Calculated properties

compound, space group, case, experiment, theory, remark, result
Ni₃CuIn₂, No. 156, -, -, SevenNet-0 (machine-learned potential), -, cell volume per atom 14.8 Å3/atom
Ge₃AsO₄F₃, No. 146, P = 2 GPa, -, HSE, -, calculated VBM–CBM gap 4.97 eV
NpPd₅Al₂, No. 139, -, -, optB86b-vdW, not the ground state, DOS near E_F (about ±0.2 eV) 0.894 states/eV per atom; spin polarization around the Fermi energy 74.49 %; largest local magnetic moment (spin contribution) 3.464 Bohr magnetons
TiAuAl, No. 194, -, -, HSE, -, DOS near E_F (about ±0.2 eV) 0.580 states/eV per atom
C14H9I, Pnma, -, "volume 11.48 Å³/atom (293 K, diffraction)", rVV10, -, cell volume per atom 11.0 Å3/atom
Mg₄Ir₄Ga₂SiGe, No. 107, -, -, PET-OMat-S (machine-learned potential), -, ΔE_f -0.48 eV per atom
Y₂AuCu, No. 225, -, -, PET-MAD-S 1.6 (machine-learned potential), -, ΔE_f -0.58 eV per atom
C₁₃H₁₀N₄O₅, No. 5, -, -, HSE06+D3(BJ), -, calculated VBM–CBM gap 2.87 eV